First-principles data

## KLa2MnO5 in Immm, parallel spin configuration
HSE06 hybrid DFT results
magnetization M: 0.44 Bohr magnetons per atom

## SnGe6Se3S2Te2 in Imm2
r2SCAN meta-GGA results
length of lattice vector a: 3.939 Å
lattice constant b: 5.794 Å
cell parameter along the c axis: 30.43 Å
theoretical density: 5.312 g/cm³
average nearest-neighbour interatomic distance: 2.635 Å
shortest bond length from S to its first coordination sphere: 2.504 Å

## UFe4Al8 in I4/mmm
r2SCAN meta-GGA results
remark: doubtful: the cell isn't fully relaxed
DOS near E_F (about ±0.4 eV): 0.602 states/eV per atom
electron spin polarization in an energy window around E_F: -46.82 %
largest single-site spin moment (m_max): 2.441 μB
experiment: ordered moment 1.08 μB (for Fe, the antiferromagnetic component of a canted Fe moment, at 4.2 K, by neutron diffraction, on a single crystal)

## CaNbVO6 in Cm
r2SCAN meta-GGA results
atomic volume: 13.0 Å3/atom

## IrCo3CuAl3 in P4mm
BLYP results
DOS near E_F (about ±0.2 eV): 0.663 states/eV per atom
electron spin polarization in an energy window around E_F: -40.38 %
largest single-site spin moment (m_max): 1.595 μB

## SnZr2Se3Te3 in P3m1
r2SCAN+rVV10 results
theoretical density: 5.961 g/cm³
average nearest-neighbour interatomic distance: 2.799 Å
length of lattice vector a: 3.898 Å
cell parameter along the c axis: 19.50 Å
⟨d⟩ from the Sn site to its 6 NNs: 2.738 Å

## CaWMnP2 in I-4m2, +1% uniaxial deformation along [100]
DFT (PBEsol) results
magnetization M: 0.46 Bohr magnetons per atom

## Zr2NiGeSi in C2/m, (001)-plane biaxial strain: +2.4%, cell clamped out of plane
HSE06 hybrid DFT results
theoretical E_gap: 0.00 eV

## SnGe2Pb2 in Imm2
r2SCAN meta-GGA results
atomic volume: 32.5 Å3/atom

## BeZn2Se2Te in P3m1, (10-10)-plane biaxial strain: +2.25%, cell clamped out of plane
DD-r2SCANH results
theoretical E_gap: 1.63 eV

## Ag2CrS2F in P-3m1, spins up-up-down-down
r2SCAN meta-GGA results
largest single-site spin moment (m_max): 2.845 μB
ΔE relative to the FM-initialised state: 40.44 meV per Cr atom

## MoSn4C5 in P3m1
HSE06 hybrid DFT results
remark: doubtful: it includes the strain energy of another functional's geometry
formation energy: 0.86 eV atom⁻¹

## BaYPb in I4/mmm
r2SCAN meta-GGA results
DOS near E_F (about ±0.2 eV): 0.327 states/eV per atom

## NbMoN2 in P-6m2
PET-OMat-S (machine-learned potential) results
remark: without LO-TO splitting
highest optical phonon frequency at Γ: 609 cm^-1

## CuSn2Zn3O6 in P4mm
r2SCAN+D3(BJ) results
formation energy: -1.14 eV atom⁻¹

## BaPdP in P63/mmc
DFT (PBEsol) results
bulk elastic modulus: 77 GPa